Computed values

| Compound | Space group | System | measured | Functional | Remark | Result |
|---|---|---|---|---|---|---|
| InPdPtSc | F-43m | - | - | r²SCAN | - | electronic density of states near the Fermi level (within about 0.2 eV) 0.446 states/eV per atom; avg. Fermi velocity v_F 7.075 10⁵ m/s; ħω_p (directional average) 5.959 eV; directionally averaged resistivity–mean free path product 10.20 10⁻¹⁶ Ω m² |
| Pt5Rh | C2/m | - | - | LDA | - | electronic density of states near the Fermi level (within about 0.2 eV) 1.786 states/eV per atom |
| Cd2BaO3 | Immm | - | - | r²SCAN | - | calculated VBM–CBM gap 1.1 eV |
| HgRuSrH6 | R3m | - | - | r²SCAN | - | reciprocal of the direction-averaged inverse hole effective mass 3.695 m₀ |
| Pt3NiBa8 | R-3m | - | - | PBEsol | - | electronic density of states near the Fermi level (within about 0.4 eV) 0.618 states/eV per atom; arithmetic mean of the Voigt and Reuss shear moduli 7.07 GPa; E_VRH 18.31 GPa; C11 35.43 GPa; C12 13.05 GPa; C13 8.69 GPa |
| ZnMgSeTe | R3m | - | - | BEEF-vdW | without LO-TO splitting | highest Γ-point phonon frequency 251 1/cm |
| Zn2MnBa2As2O2 | I4/mmm | -1% biaxial strain in the (001) plane | - | PET-OMat-S (machine-learned potential) | - | strain energy 1.708 meV per atom; average of the two in-plane principal stresses (tension taken as positive) -1.361 GPa |
| VAg3Te4 | P-43m | - | - | PET-OMAD-S+D3(BJ) (machine-learned potential) | without LO-TO splitting | highest Γ-point phonon frequency 252 1/cm |
| zinc-blende InSb | F-43m | +2% biaxial strain in the (001) plane | unstrained InSb (ZnS type, F-43m): band gap = 0.17 eV (298 K) | HSE06 | - | calculated VBM–CBM gap 0.0 eV |
| AgInSeTe | I212121 | - | - | LDA | - | atomic volume 30 A^3/atom |
| AgH3N3C3O3Cl | R3m | - | - | r²SCAN | - | theoretical density 2.417 g/cc; nearest-neighbor distance averaged over all atoms 1.290 angstrom; cell parameter a 7.934 angstrom; mean distance d_avg of the 3 nearest atoms from the Ag site 2.353 angstrom |
| TaTiGe2As2 | P4mm | - | - | LDA | - | atomic volume 16 A^3/atom |
| YBO2Se | Cmc21 | - | - | r²SCAN | - | ΔE_f -2.7 eV per atom |
| Sr2OI2 | Ibam | +1% biaxial strain in the (100) plane | unstrained Sr2OI2 (Ibam): volume = 31.09 Å³/atom (173 K, diffraction) | SCAN+rVV10 | - | atomic volume 32 A^3/atom |
| BaS2 | Immm | - | - | SevenNet-l3i5 (machine-learned potential) | - | ΔE_f -1.4 eV per atom |
| Rb2Cs2HgP2 | R-3m | - | - | r²SCAN | - | calculated VBM–CBM gap 1.1 eV |
| HfPt | P21/m | - | HfPt (phase not stated): formation enthalpy = -226.7 kJ/mol (crystal structure not reported) | r²SCAN | - | ΔE_f -1.2 eV per atom |
| V4Mo3W | Fmmm | - | - | SevenNet-0 (machine-learned potential) | doubtful: it relaxed to a cell whose proportions differ from the given one's by over 8%; without LO-TO splitting | highest Γ-point phonon frequency 237 1/cm |
| calcium tungstate (CaWO4) | I41/a | +1.5% biaxial strain in the (001) plane, other dimensions held | - | LDA | - | strain energy 3.541 meV per atom; average of the two in-plane principal stresses (tension taken as positive) 3.407 GPa |
| Ni3Na2 | C2/m | - | - | HISS | doubtful | atomic volume 20 A^3/atom |
| RuPbTeO6 | P312 | at 2.5 GPa | - | PBEsol | without LO-TO splitting | highest Γ-point phonon frequency 640 1/cm |
| ZnSeF | C2 | - | - | r²SCAN | - | one-third of the trace of the high-frequency dielectric tensor 3.933; long-wavelength index of refraction (isotropic average) 1.983 |
| V2Ta4C3 | P3m1 | - | - | r2SCAN-L | doubtful: it includes the strain energy of another functional's geometry | ΔE_f -0.6 eV per atom |
| MgBa2B2O6 | C2/m | - | MgBa2B2O6 (R-3m): volume = 12.38 Å³/atom (diffraction) | PET-OMat-S (machine-learned potential) | - | atomic volume 13 A^3/atom |
| scandium monoselenide (ScSe) | P-6m2 | - | - | PET-OMAD-S (machine-learned potential) | without LO-TO splitting | highest Γ-point phonon frequency 257 1/cm |
| tin(IV) fluoride (SnF4) | I-43m | - | - | HSE06+D3 | - | lowest optical-branch frequency at the BZ center (negative for an imaginary mode) 55.94 1/cm |
| gallium vanadate (GaVO4) | Cmcm | - | - | r2SCAN+D3(BJ) | - | atomic volume 11 A^3/atom |
| PbAl2Fe3 | P-6m2 | - | - | MACE-MPA-0 (machine-learned potential) | - | C44 40.40 GPa; Poisson's ratio ν_H in the Hill approximation 0.278; longitudinal sound velocity v_l (polycrystalline) 4.796 km/s; v_t (polycrystal) 2.661 km/s; Debye temperature Θ_D from the average sound velocity 343.9 K |
| Ti3Se5Te | P3m1 | - | - | HSE06+D3(BJ) | - | electronic density of states near the Fermi level (within about 0.2 eV) 0.175 states/eV per atom |
| AlSc2CaO | P4/mmm | - | - | PBEsol | - | atomic volume 18 A^3/atom |
| monoclinic silicon arsenide | C2/m | at 1.5 GPa | SiAs (C2/m) at ambient pressure: band gap = 1.45 eV (powder, diffuse reflectance) | r2SCAN+D3(BJ) | - | calculated minimum direct band gap 1.051 eV |
| Ir2Ni | Immm | - | - | SG4 | - | atomic volume 13 A^3/atom |